DFT results

* GaCN2 (#194): rev-vdW-DF2 DOS near EF (about ±0.2 eV) 0.156 states/eV per atom
* Ga4In3Sb7 (#160): PET-OMat-S (machine-learned potential) (remark: without LO-TO splitting) highest-frequency Γ mode without LO–TO splitting 204 1/cm
* CuAlCr4S8 (#216), (111)-plane biaxial strain: +2%: HSE06 largest local spin magnetic moment μ_spin 3.105 μ_B; vs experimental value: unstrained CuAlCr4S8 (F-43m): ordered moment = 2.2 μB (for Cr, 2 K, powder neutron diffraction)
* TaW2MoN4 (#164), (0001)-plane biaxial strain: -2.4%: MACE-MPA-0 (machine-learned potential) volume 9.9 A^3/atom
* Sr2MnFeO6 (#123), (100)-plane biaxial strain: -1.6%: PBEsol volume 10.7 A^3/atom
* Zr3CN2 (#71): LAK DOS near EF (about ±0.2 eV) 0.274 states/eV per atom
* AlN (#194): rev-vdW-DF2 lowest zone-centre optic mode frequency (negative when imaginary) -42.21 1/cm
* MoSe2, 2D slab: PBE0@PBE calculated minimum direct band gap 2.878 eV
* CaCo2PAs (I4mm): LDA DOS near EF (about ±0.2 eV) 0.654 states/eV per atom, spin polarisation of the electronic states near the Fermi level 16.46 %, largest local spin magnetic moment μ_spin 0.502 μ_B
* ZrSi5N8 (#82), ε_biax = +1.5% in the (001) plane, all other strains zero: LDA (remark: doubtful) elastic strain energy 7.675 meV atom⁻¹
* SnCdSe2, sheet, +1.5% uniaxial strain along a shortest lattice vector: r²SCAN+D3(BJ) me* 0.32 m0
* Ti5V2C2N5 (#160): PET-OMAD-S (machine-learned potential) Voigt–Reuss–Hill shear modulus 167.1 GPa, VRH Young's modulus 416.9 GPa, single-crystal elastic constant C11 491.0 GPa, single-crystal elastic constant C12 159.7 GPa, single-crystal elastic constant C13 182.4 GPa, single-crystal elastic constant C33 446.1 GPa
* ZrS3 (#11): GFN1-xTB (tight binding) (remark: doubtful: it relaxed to a cell whose proportions differ from the given one's by over 8%) lowest zone-centre optic mode frequency (negative when imaginary) 78.55 1/cm
* LiIrSc2 (#225): SevenNet-0 (machine-learned potential) formation energy from the elements -0.67 eV per atom
* Fe2PtNi (#47), uniaxially strained by +2.4% along [010], zero transverse strain: PBEsol DOS near EF (about ±0.2 eV) 0.647 states/eV per atom, ⟨vF⟩ 4.102 10⁵ m/s, spin polarisation of the electronic states near the Fermi level -42.85 %, largest local spin magnetic moment μ_spin 2.708 μ_B, elastic strain energy 6.465 meV atom⁻¹, σ_uniaxial (tensile > 0) 7.131 GPa
* Ba2ZrTiSe6 (#25): LDA (remark: doubtful: it includes the strain energy of another functional's geometry) formation energy from the elements -1.61 eV per atom
* In3GaSe3S (P3m1), at 2 GPa: r²SCAN+D3(BJ) relative volume change -5.686 %
* BaMgOS (#63): r2SCAN hole conductivity effective mass (directional harmonic mean) 0.842 m0
* SrZrSi2 (#38), ε_biax = +1% in the (001) plane, all other strains zero: PET-OMat-S (machine-learned potential) elastic strain energy 2.563 meV atom⁻¹, half-trace of the in-plane stress tensor (compression negative) 1.754 GPa
* Tl3SbS3 (#160): r2SCAN static dielectric constant 20.6
* SnMgSSe (Pmm2), on the lattice of PbMgSSe: PBE me* 0.47 m0
* Ge2Bi2Te5 (R3m): r²SCAN+rVV10 calculated minimum direct band gap 0.380 eV
* MoO3, 2D slab, under an in-plane biaxial strain of +0.75%: PBEsol (remark: doubtful) me* 0.64 m0
* NbW3S7Se (P3m1): rev-vdW-DF2 volume 18.6 A^3/atom